* calcium hexaboride (CaB6) (Pm-3m): r2SCAN+rVV10 compression modulus 157 GPa [expt.: bulk modulus = 170 GPa (powder, synchrotron XRD in a diamond anvil cell at room temperature)]
* MnGa3Nb11WO36 (P1): r2SCAN compression modulus 85 GPa
* Zr2Al5Ge (Cmmm): r2SCAN compression modulus 113 GPa
* Co7Ge (Pmm2): r2SCAN compression modulus 206 GPa